PBEsol run on wurtzite aluminum phosphide (No. 186), at p = 2 GPa finished: low-frequency dielectric constant = 10.5 [experiment: AlP (F-43m) at ambient pressure: static permittivity = 10.2 (approximate value)]
PBE run on orthorhombic MnCoNi2 (No. 47), -2.4% (001) biaxial strain (remark: not the ground state) finished: electronic density of states near the Fermi level (within about 0.2 eV) = 1.039 states/eV per atom, Fermi-surface average of vF = 2.414 10⁵ m/s, spin polarisation of the electronic states near the Fermi level = -10.90 %, largest single-site spin moment (m_max) = 2.953 μ_B, strain energy = 14.05 meV per atom, ⟨σ∥⟩ (tension positive) = -8.069 GPa
r²SCAN run on cubic CoRuAl (No. 216) (remark: doubtful) finished: Fermi-surface average of vF = 4.026 10⁵ m/s
PBEsol run on HfTiV2Si4 (Pm) finished: a = 4.943 Å, lattice parameter b = 3.646 Å, c = 6.328 Å, D_calc = 6.415 g cm⁻³, mean nearest-neighbour distance = 2.458 Å, β (conventional cell) = 90.62 degrees
MACE-MPA-0+D3(BJ) (machine-learned potential) run on orthorhombic antimony selenide (Sb2Se3) (No. 62) finished: volume per atom = 27.4 A^3/atom [experiment: volume = 27.09 Å³/atom (diffraction)]
LDA run on orthorhombic CdZnSSe (No. 25) finished: polycrystalline shear modulus in the Voigt-Reuss-Hill approximation = 23.58 GPa, polycrystalline Young's modulus (Hill) = 63.55 GPa, Hill-averaged Poisson ratio = 0.348, longitudinal sound velocity vl (polycrystalline) = 4.381 km/s, transverse sound velocity vt of the polycrystalline aggregate = 2.116 km/s
LDA run on monoclinic NbPtSe2Te2 (No. 10), at p = 2 GPa finished: electronic density of states near the Fermi level (within about 0.2 eV) = 0.734 states/eV per atom
MACE-MPA-0 (machine-learned potential) run on rhombohedral TiV2Si2C5 (No. 160) finished: bulk modulus B0 = 197 GPa
PBE run on LaLuO3 (P3m1), -0.8% biaxial strain in the (0001) plane finished: a = 3.734 Å, c = 6.048 Å, D_calc = 8.228 g cm⁻³, maximum first-shell Lu–neighbour separation r_max = 2.185 Å, lattice strain Δd/d0 of the (0001) planes = 0.871 %
PBE+U run on rhombohedral FeZrO3 (No. 148) finished: a = 5.460 Å, c = 14.23 Å
PBEsol run on orthorhombic MnCoTe2 (No. 51), -3% (001) biaxial strain finished: volume per atom = 17.0 A^3/atom
MEAM (force field) run on tetragonal iron (Fe) (No. 139), -1.5% (001) biaxial strain, out-of-plane dimension fixed finished: strain energy = 10.49 meV per atom, ⟨σ∥⟩ (tension positive) = -8.551 GPa
PBEsol run on monoclinic Pb2SnTiO6 (No. 14) finished: formation energy from the elements = -1.91 eV/atom
LDA run on orthorhombic AuAgCd2 (No. 25) finished: DOS at the Fermi level = 0.252 states/eV per atom, Fermi-surface average of vF = 13.34 10⁵ m/s
HSE06 run on orthorhombic ScBa2TaO6 (No. 25) finished: calculated energy gap = 2.48 eV [experiment: ScBa2TaO6 (Fm-3m): band gap = 4.66 eV (powder, diffuse reflectance)]
MACE-MPA-0+D3(BJ) (machine-learned potential) run on orthorhombic MgGaInO4 (No. 74) finished: bulk modulus B0 = 153 GPa
LAK run on tetragonal RbNiFeAs2 (No. 119), keeping the KNiFeAs2 lattice finished: electronic density of states near the Fermi level (within about 0.2 eV) = 0.398 states/eV per atom
PET-OMat-S (machine-learned potential) run on rock-salt InN (Fm-3m) finished: volume per atom = 13.1 A^3/atom [experiment: InN (P63mc): volume = 15.39 Å³/atom (diffraction)]
PBEsol run on SiSe2 (C2), +2% biaxial strain in the (001) plane, other dimensions held finished: mean nearest-neighbour distance = 2.302 Å, d_min(Si–first shell) = 2.277 Å, maximum first-shell Si–neighbour separation r_max = 2.337 Å
HSE06 run on tetragonal hafnium titanate (HfTiO4) (No. 115) finished: calculated energy gap = 3.88 eV [experiment: HfTiO4 (orthorhombic, Pbcn): optical gap = 3.42 eV (nanostructure, nanocrystalline sputtered film, allowed indirect transition, optical transmission)]
PBE0 run on wurtzite gallium arsenide (No. 186), at p = 1 GPa finished: calculated min. direct gap = 1.561 eV [experiment: GaAs (cubic, F-43m) at ambient pressure: band gap = 1.4 eV (298 K)]
MACE-MPA-0 (machine-learned potential) run on ε-triiron nitride, +1% (11-20) biaxial strain finished: volume per atom = 10.4 A^3/atom [experiment: unstrained Fe3N (P6322): volume = 10.58 Å³/atom (diffraction)]
r²SCAN run on Mg2Pb2As3P (R3m) finished: volume per atom = 28.5 A^3/atom
PBE run on orthorhombic WMoO6 (No. 38) finished: maximum first-shell O–neighbour separation r_max = 1.902 Å